Simulation summary

Compound; Space group; Case; experimental value; Functional; Result
B12 U1; Fm-3m; -; formation enthalpy -103.5 kcal/mol (298 K); r2SCAN-L; E_f -0.28 eV atom⁻¹
Co1 Cu1; R-3m; 10 GPa; -; r2SCAN; theoretical bandgap 0.00 eV
Ni2PbGa2; P63/mmc; on the lattice of Pt2PbGa2; -; MACE-MPA-0 (machine-learned potential); "Hill shear modulus 22.47 GPa; polycrystalline Young's modulus (Hill) 56.11 GPa; elastic stiffness constant C11 60.45 GPa; elastic stiffness constant C12 25.86 GPa; elastic stiffness constant C13 24.58 GPa; elastic stiffness constant C33 63.48 GPa"
Ag4 Au1 Cu1 Ta2 Te8; I-4m2; -; -; r2SCAN; E_f -0.29 eV atom⁻¹
CsNaBi2Ti4O12; Amm2; -0.5% biaxial strain in the (001) plane; -; HSE06; theoretical bandgap 4.19 eV
ZrNiAs; Cmcm; +0.8% biaxial strain in the (001) plane; -; TASK; DOS within ~0.2 eV of E_F 0.706 states/eV per atom
hexagonal CdTe; -; -; CdTe (F-43m): volume 34.01 Å³/atom (diffraction); PET-MAD-S 1.6+D3(BJ) (machine-learned potential); mean atomic volume 34.6 Å³/atom
Hf1 O1 Y3; Pm-3m; -; -; LDA; "DOS within ~0.2 eV of E_F 1.220 states/eV per atom; Hill shear modulus 46.26 GPa; polycrystalline Young's modulus (Hill) 118.7 GPa; elastic stiffness constant C11 130.1 GPa; elastic stiffness constant C12 71.25 GPa; elastic stiffness constant C44 62.67 GPa"